At the DFT (r2SCAN) level, orthorhombic Pb<sub>2</sub>Li<sub>7</sub> (space group Cmmm) (+0.75% axial strain in the [100] direction) shows a volume of 18.5 Å³/atom. When unstrained Pb2Li7 (P-3m1) is measured, the volume is 18.66 Å³/atom (diffraction).

According to PBE+D3(BJ), β-quartz silica has a volume of 13.9 Å³/atom. Measurements on SiO2 (P6222) find a volume of 13.23 Å³/atom (diffraction).

According to GFN1-xTB (tight binding), trigonal CSi<sub>2</sub> (space group P3m1) has a volume of 14.4 Å³/atom.

At the MACE-MPA-0 (machine-learned potential) level, tetragonal TiMoN<sub>2</sub> (space group P4/mmm) shows a volume of 9.8 Å³/atom.

According to DFT-PBE, monoclinic Pt<sub>3</sub>TiSi<sub>3</sub>Ge (space group Pm) has a volume of 16.0 Å³/atom.

At the SevenNet-l3i5 (machine-learned potential) level, trigonal ordered Ge<sub>0.5</sub>Si<sub>0.5</sub>O<sub>2</sub> (space group P321) (external pressure of 3 GPa) shows a volume of 16.1 Å³/atom.

At the DFT-PBE level, rhombohedral NiCo<sub>3</sub>Si<sub>4</sub> (space group R3) (+1.5% axial strain in the [1-100] direction) shows a volume of 11.1 Å³/atom.

At the DFT-PBE level, YNbO4 (space group P21/c) (+1.2% uniaxial strain along [001]) shows a volume of 13.4 Å³/atom. In the lab, unstrained YNbO4 (C2/c) shows a volume of 12.36 Å³/atom (diffraction).